| compound | space group | case | experiment | method | remark | result |
|---|---|---|---|---|---|---|
| hexagonal CuCNS | #186 | cadmium on the copper site (Cd_Cu), 1 in 8 | undoped CuCNS (P63mc): band gap = 3.6 eV | DFT-LDA | - | calculated widest gap near the Fermi level 1.169 eV; calculated gap between filled and empty levels 0.000 eV |
| Cu3Mo2O9 | P-1 | - | Cu3Mo2O9 (monoclinic P2_1/m, P21/m): ordered moment = 0.69 μB (for Cu, 1.6 K, neutron powder diffraction) | HISS | - | calculated widest gap near the Fermi level 4.014 eV; calculated gap between filled and empty levels 4.014 eV; largest spin moment on one atom 0.788 μB |
| trigonal Cd₆STe₅ | #156 | neutral cadmium-site vacancy (V_Cd) (site 4 of 6), 36-atom cell | - | HISS | - | calculated widest gap near the Fermi level 1.012 eV; calculated gap between filled and empty levels 0.000 eV |
| trigonal silver fulminate (AgNCO) | - | selenium on the oxygen site (Se_O), 1 in 6 | - | AM05 | - | calculated widest gap near the Fermi level 2.091 eV; calculated gap between filled and empty levels 2.091 eV |
| lithium niobite (NbLiO₂) | - | - | - | r2SCAN0 | doubtful | calculated widest gap near the Fermi level 3.303 eV |
| monoclinic SnPdSe₄ | #12 | neutral tin-site vacancy (V_Sn), 36-atom cell | - | HSEsol | - | calculated widest gap near the Fermi level 0.458 eV; calculated gap between filled and empty levels 0.458 eV |
| CdAl4P4Se | R3m | - | - | HISS | - | calculated widest gap near the Fermi level 2.580 eV; calculated gap between filled and empty levels 2.580 eV |
| rhombohedral Hg₂Cd₃SeTe₄ | #160 | neutral cadmium-site vacancy (V_Cd) (next to 1 Se and 3 Te), 40-atom cell | - | HSE06 hybrid DFT | - | calculated widest gap near the Fermi level 0.554 eV; calculated gap between filled and empty levels 0.000 eV |
| Pb4CdTe5 | C2/m | Sn substituting for Pb (site 2 of 2), 1 in 12 | - | DFT (PBEsol) | - | calculated widest gap near the Fermi level 0.353 eV; calculated gap between filled and empty levels 0.353 eV |
| hexagonal Ca₃NSb | #194 | - | - | DD-RSH-CAM | - | calculated widest gap near the Fermi level 1.184 eV; calculated gap between filled and empty levels 1.184 eV |
| tetragonal AuAgCs₂Cl₂Br₄ | #139 | sulfur on the chlorine site (S_Cl), 1 in 8 | - | HSE06 hybrid DFT | doubtful: the run may have ended in a false, metastable or unconverged electronic or spin state | calculated widest gap near the Fermi level 0.417 eV; calculated gap between filled and empty levels 0.000 eV; largest spin moment on one atom 0.772 μB |
| orthorhombic PbSr₃Te₄ | #47 | neutral native tellurium interstitial (Teᵢ), 32-atom cell | - | r2SCAN+rVV10 | - | calculated widest gap near the Fermi level 1.616 eV; calculated gap between filled and empty levels 1.616 eV |
| orthorhombic Ga₅In₃P₈ | #25 | - | - | r2SCAN meta-GGA | - | calculated widest gap near the Fermi level 1.450 eV; calculated gap between filled and empty levels 1.450 eV |
| trigonal ZnCdTe₂ | #156 | - | - | HSE06 hybrid DFT | - | calculated widest gap near the Fermi level 1.634 eV; calculated gap between filled and empty levels 1.634 eV |
| tetragonal Ga₄InSb₅ | #82 | silicon on the gallium site (Si_Ga), 1 in 12 | - | HSE06 hybrid DFT | - | calculated widest gap near the Fermi level 0.434 eV; calculated gap between filled and empty levels 0.000 eV |
| Cd4Sn5GeO16 | P-1 | neutral Sn interstitial, 26-atom cell | - | HSE06 hybrid DFT | - | calculated widest gap near the Fermi level 1.451 eV; calculated gap between filled and empty levels 1.451 eV |
| Hf2TiSnS8 | P3m1 | neutral S vacancy (site 4 of 8), 36-atom cell | - | HSE06+D3(BJ) | doubtful | calculated widest gap near the Fermi level 1.107 eV |
| chalcopyrite CdSiP₂ | - | gallium on the cadmium site (Ga_Cd), 10% Ga | undoped CdSiP2 (I-42d): band gap = 2.2 eV | HSE06 hybrid DFT | - | calculated widest gap near the Fermi level 1.860 eV; calculated gap between filled and empty levels 0.000 eV |
| cubic PtSbAs | #198 | - | - | HISS | - | calculated widest gap near the Fermi level 0.575 eV; calculated gap between filled and empty levels 0.575 eV |
| trigonal Cd₈S₃Se₅ | #156 | neutral selenium-site vacancy (V_Se) (site 1 of 5), 48-atom cell | - | HSE06 hybrid DFT | - | calculated widest gap near the Fermi level 1.712 eV; calculated gap between filled and empty levels 1.712 eV |
| scheelite-type ZrGeO₄ | - | - | - | M05 | - | calculated widest gap near the Fermi level 6.731 eV; calculated gap between filled and empty levels 6.731 eV |
| trigonal ZnCd₄MgTe₆ | #156 | - | - | HSE06 hybrid DFT | - | calculated widest gap near the Fermi level 1.719 eV; calculated gap between filled and empty levels 1.719 eV |
| MgB4 | Pnma | - | - | HISS | - | calculated widest gap near the Fermi level 0.809 eV; calculated gap between filled and empty levels 0.809 eV |
| monoclinic W₂YLiO₈ | #13 | - | - | DSH | - | calculated widest gap near the Fermi level 6.418 eV; calculated gap between filled and empty levels 6.418 eV |
| monoclinic SO₃ | #14 | - | - | r2SCAN+D3(BJ) | - | calculated widest gap near the Fermi level 6.185 eV; calculated gap between filled and empty levels 6.185 eV |
| monoclinic NbLaCa₂O₆ | #7 | selenium on the oxygen site (Se_O) (site 6 of 6), 1 in 24 | - | GW (G0W0@r2SCAN) | - | calculated widest gap near the Fermi level 5.016 eV; calculated gap between filled and empty levels 5.016 eV |
| trigonal CuSrNaF₆ | #149 | neutral native copper interstitial (Cuᵢ), 27-atom cell | - | DD-r2SCANH | doubtful | calculated widest gap near the Fermi level 4.569 eV |
| LiVN2 | I-42d | - | - | HISS | - | calculated widest gap near the Fermi level 2.742 eV; calculated gap between filled and empty levels 2.742 eV |
| PbSnSeTe | Pmm2 | I substituting for Te (next to 4 Pb and 2 Sn), 1 in 8 | - | GAM | - | calculated widest gap near the Fermi level 0.377 eV; calculated gap between filled and empty levels 0.000 eV |
| monoclinic V₂Ca₃O₈ | #12 | potassium on the calcium site (K_Ca) (site 1 of 2), 8.33% K | undoped V2Ca3O8 (R3c): optical gap = 3.5 eV (fundamental absorption boundary, optical absorption) | HSE06 hybrid DFT | - | calculated widest gap near the Fermi level 4.409 eV; calculated gap between filled and empty levels 0.000 eV; largest spin moment on one atom 0.099 μB |
| Sn₂ZrS₂Se₄ | - | two-dimensional (2D) nanosheet | - | HSE06 hybrid DFT | - | calculated widest gap near the Fermi level 1.236 eV; calculated gap between filled and empty levels 1.236 eV |
| orthorhombic GaInPSb | #24 | neutral antimony-on-phosphorus antisite (Sb_P), 32-atom cell | - | r2SCAN meta-GGA | - | calculated widest gap near the Fermi level 0.533 eV; calculated gap between filled and empty levels 0.533 eV |